crystal; symmetry; method; V/N [Å^3/atom]; measured
WN; P63mc, #186; DFT (PBEsol); 12; WN (P-6m2): volume 10.23 Å³/atom (diffraction)